First-principles data

PET-OMat-S (machine-learned potential) predicts that Fe2V in P-3m1, #164 has an elastic constant C11 of 246.4 GPa, an elastic constant C12 of 143.1 GPa, an elastic constant C13 of 85.16 GPa, an elastic constant C33 of 359.1 GPa and an elastic constant C44 of 27.81 GPa.
DFT-LDA gives Mn2GaAlSn2 in P4mm (remark: doubtful: it includes the strain energy of another functional's geometry) a ΔH_f of 0.04 eV atom⁻¹.
PBE0@PBE predicts that InAl3O6 in R3 has a calculated minimum direct band gap of 5.991 eV.
Measurements on CdSe (F-43m) find a band gap of 1.7 eV (zincblende, 300 K). GW (G0W0@PBE) predicts that zinc-blende CdSe in F-43m has a calculated E_gap of 1.27 eV.
GGA-PBEsol predicts that Mg2CaSb2 in P-3m1, #164 (on the lattice of CaMg2Bi2) has a direction-averaged hole mass m_h (harmonic mean) of 0.198 m0, an isotropic shear modulus μ (Hill approximation) of 24.28 GPa, an aggregate Young's modulus Y (VRH) of 58.72 GPa, an elastic constant C11 of 69.91 GPa and an elastic constant C12 of 21.39 GPa.
PET-MAD-S 1.6 (machine-learned potential) predicts that Pt3La3Sb4 in I-43d, #220 has a ΔH_f of -1.23 eV atom⁻¹.
GGA-PBE predicts that RhCuAl4 in I422 has a ρ × λ parallel to the c axis of 12.32 10⁻¹⁶ Ω m².
PET-OMat-S (machine-learned potential) gives ordered Ta0.5Nb0.5C in P-6, #174 (at 7.5 GPa) an atomic volume of 12.0 Å^3/atom.
WC predicts that GaCu2N2I in I-4m2, #119 (on the lattice of Cu2AlN2I) has a density of states within about 0.2 eV of the Fermi energy of 0.439 states/eV per atom.
Experimentally, NiSi (Pmmn) has a = 3.027 Å (powder XRD, on the paper's own axes). Experimentally, unstrained NiSi (orthorhombic, Pnma) has a density of 5.92 g/cm³ (theoretical density). r²SCAN predicts that NiSi in Pmmn (-4.5% uniaxial strain along [001]) has a unit-cell edge length a of 3.087 Å, a unit-cell parameter b of 3.248 Å, a lattice constant c of 4.454 Å, a density ρ of 6.455 g/cc, a mean nearest-neighbour distance of 2.219 Å and a shortest Si nearest-neighbour distance of 2.219 Å.
DFT-LDA predicts that Lu3ScAg4 in Im-3m has a calculated E_gap of 0.00 eV.
Experimentally, TiO2 (I41/amd) has a band gap of 3.4 eV. revPBE predicts that TiO2 in P3221, #154 has a calculated E_gap of 3.49 eV.
PBE+D3(BJ) predicts that Mn3VO8 in R-3m, #166 (+2.25% uniaxial strain along [11-20]) has an atomic volume of 11.0 Å^3/atom.
PET-OMat-S (machine-learned potential) predicts that SnSi11 in P-4m2, #115 (+3% biaxial strain in the (001) plane) (remark: without LO-TO splitting) has a maximum zone-center phonon frequency (no LO-TO splitting) of 473 cm⁻¹.
GGA-PBE gives ordered W0.5Mo0.5O3 in P4mm, #99 (at 6 GPa) a unit-cell edge length a of 5.293 Å, a lattice constant c of 3.942 Å, a density ρ of 5.649 g/cc, a mean nearest-neighbour distance of 1.816 Å, a longest W bond length in the first coordination shell of 1.898 Å and a volume change of -4.406 %.
GGA-PBE gives Zn3Cd2MgO6 in C222, #21 (+1% biaxial strain in the (010) plane, other dimensions held) a mean nearest-neighbour distance of 2.055 Å, a shortest Zn nearest-neighbour distance of 2.028 Å and a longest Zn bond length in the first coordination shell of 2.045 Å.
GGA-PBEsol predicts that RbCsGe2Cl6 in Pm, #6 (+1.6% uniaxial strain along [100], other dimensions held) has a mean nearest-neighbour distance of 2.548 Å, a shortest Ge nearest-neighbour distance of 2.329 Å and a longest Ge bond length in the first coordination shell of 2.338 Å.
GW (G0W0@PBE) predicts that InAl3N4 in P3m1 has a calculated minimum direct band gap of 2.587 eV.
SevenNet-l3i5 (machine-learned potential) gives Al3NiW in I4mm, #107 (at 5 GPa) an atomic volume of 13.5 Å^3/atom.
DFT-LDA gives AlGaLa2S6 in C2/m, #12 a direction-averaged hole mass m_h (harmonic mean) of 0.488 m0.
GGA-PBE predicts that Ti2NbHfO8 in Pmmm, #47 (+2% biaxial strain in the (100) plane) has an atomic volume of 11.9 Å^3/atom.
PET-OMat-S (machine-learned potential) gives Ge2Sb2SeTe4 in Cm, #8 a lowest optical-branch frequency at the BZ center (negative for an imaginary mode) of -103.1 cm⁻¹.
As measured, HfO2 (monoclinic, P21/c) has a band gap of 6.0 eV (approximate). PBE0@PBE predicts that cubic HfO2 has a calculated E_gap of 6.28 eV.
PBE0 predicts that Sn2Cd2S3Se in Cm, #8 (at 6 GPa) has a calculated minimum direct band gap of 1.412 eV.
Measurements on unstrained RuSrO3 (Pnma) find a saturation moment per atom of 0.32 μB. PW91 predicts that tetragonal perovskite RuSrO3 in I4/mcm, #140 (+1% uniaxial strain along [110]) has a net magnetization of 0.38 μB/atom.
DFT-LDA predicts that FeSi-type CrSi has a density of states within about 0.2 eV of the Fermi energy of 1.051 states/eV per atom.
PET-OMat-S (machine-learned potential) gives RuHf3N4 in R-3m, #166 an isotropic shear modulus μ (Hill approximation) of 151.6 GPa, an aggregate Young's modulus Y (VRH) of 382.2 GPa, an elastic constant C11 of 470.5 GPa, an elastic constant C12 of 164.5 GPa, an elastic constant C13 of 175.7 GPa and an elastic constant C33 of 421.6 GPa.
SevenNet-0+D3(BJ) (machine-learned potential) gives spinel Ga2CoO4 (+2% uniaxial strain along [110]) a strain energy of 1.883 meV/atom and a stress along the uniaxial loading direction (positive for tension) of 2.825 GPa.
GGA-PBEsol gives ordered InP0.25As0.75 in Pmm2, #25 (-2.4% biaxial strain in the (001) plane) a unit-cell edge length a of 4.168 Å, a unit-cell parameter b of 8.348 Å, a lattice constant c of 6.187 Å, a density ρ of 5.515 g/cc, a mean nearest-neighbour distance of 2.577 Å and a shortest As nearest-neighbour distance of 2.608 Å.
GGA-PBEsol predicts that an ultrathin sheet of W2HfS3Se3 (+0.5% biaxial strain in its plane) (remark: without LO-TO splitting) has a maximum zone-center phonon frequency (no LO-TO splitting) of 403 cm⁻¹.
r²SCAN gives ZrSi2-type HfGe2 (+1% biaxial strain in the (001) plane, other dimensions held) a mean nearest-neighbour distance of 2.680 Å, a shortest Ge nearest-neighbour distance of 2.593 Å and a longest Ge bond length in the first coordination shell of 2.886 Å.
mBJ gives AlGa2As2Sb in Imm2, #44 (-0.75% uniaxial strain along [100]) a calculated minimum direct band gap of 1.223 eV.